DFT results

With SevenNet-l3i5 (machine-learned potential), we obtain for Mg2PbSiAs4 (space group I-4) an average volume per atom of 27.1 Å³/atom.
With DFT (PBEsol), we obtain for YNi3Cu2 (space group P6/mmm) ((0001) plane strained biaxially by +0.75%) an average volume per atom of 13.6 Å³/atom.
Calculations on AuSbS2 (space group Pm) with rVV10 (remark: doubtful: it relaxed to a cell whose proportions differ from the given one's by over 8%) yield an average volume per atom of 27.1 Å³/atom.
With DFT (PBEsol), we obtain for MgBeZn2Te4 (space group R3m) an average volume per atom of 27.7 Å³/atom.
Calculations on PdSe (space group P42/mmc) (at 1.5 GPa) with vdW-DF2 yield an average volume per atom of 24.6 Å³/atom. Experiment gives PdSe (P42/mbc) at ambient pressure a volume of 19.50 Å³/atom (153 K, diffraction).
With r2SCAN meta-GGA, we obtain for InGa2AsSb2 (space group Cm) an average volume per atom of 28.6 Å³/atom.
Calculations on SnGe7Si4 (space group P1) ((001) plane strained biaxially by +0.8%) with MACE-MPA-0 (machine-learned potential) yield an average volume per atom of 23.4 Å³/atom.
Calculations on Al4P3As (space group P-4m2) ((001) plane strained biaxially by +2%) with GFN1-xTB (tight binding) yield an average volume per atom of 21.8 Å³/atom.